DFT results

crystal & symmetry & case & functional & remark & result & expt. \\
\hline
Ba$_2$MgSbO$_6$ & Fm$\bar{3}$m & Bi dopant on a Sb site, sublattice concentration 1/4 & PBEsol & - & substitution energy 2.76 eV & - \\
VNi$_2$Ga & I4/mmm & W dopant on a vanadium site, sublattice concentration 1/8 & MS-B86bl & - & density of states within about 0.4 eV of the Fermi level 0.814 states/eV per atom & - \\
AgCu$_2$Al$_2$(100) surface & P4/mbm & 3.6 Å slab & r²SCAN & - & density of states within about 0.2 eV of the Fermi level 0.305 states/eV per atom & - \\
ScIn$_2$AlGaN$_5$ & Cm & - & optB86b-vdW & doubtful: it includes the strain energy of another functional's geometry & energy of mixing from ScIn2Ga2N5 and ScIn2Al2N5 in the Cm structure 0.426 meV/atom & - \\
Zr5Ga2Sb & Fmmm & neutral Zr-on-Ga antisite, 32-atom cell, from the pure elements & r²SCAN & - & formation energy 2.14 eV & - \\
Ga2Al4P5As & Cm & Sn substituting for Al (site 3 of 4), 1 in 12 & PBEsol+D3(BJ) & doubtful: it includes the strain energy of another functional's geometry & substitution energy 1.68 eV & - \\
LaPdGeP & P4/nmm & - & PET-OMat-S (machine-learned potential) & - & lowest optical phonon at the zone centre (negative if imaginary) 61.94 cm⁻¹ & - \\
Ga$_2$AlAs$_3$ & C222$_1$ & Si dopant on a Ga site (site 1 of 2), sublattice concentration 1/8 & PET-MAD-S 1.6 (machine-learned potential) & - & substitution energy 0.89 eV & - \\
delafossite CuGaO2 & R-3m & V substituting for Ga, 25% V & DD-RSH-CAM & - & calculated widest gap near the Fermi level 3.415 eV; calculated gap between filled and empty levels 3.415 eV; net spin moment of the cell 2 μB; largest spin moment on one atom 1.895 μB & undoped CuGaO2 (R-3m): band gap = 2.55 eV (powder, optical absorption) \\
Nb$_3$S$_4$ & P6$_3$/m & Sb dopant on a Nb site, sublattice concentration 1/12 & LDA & doubtful: it includes the strain energy of another functional's geometry & substitution energy 4.39 eV & - \\
2H-NbSe2 & P63/mmc & Fe substituting for Nb, 1 in 8 & r²SCAN+rVV10 & doubtful: the cells may be in different spin or electronic states, so their differences needn't come from the stated change & lattice constant a 3.447 Å; change in volume per atom -1.375 % & - \\
Bi$_2$Te$_2$S & P$\bar{1}$ & neutral S vacancy, supercell size: 30 atoms & PBEsol & - & mean outward shift of the defect site's first shell of neighbours 0.391 Å; largest shift of a host atom 0.556 Å & - \\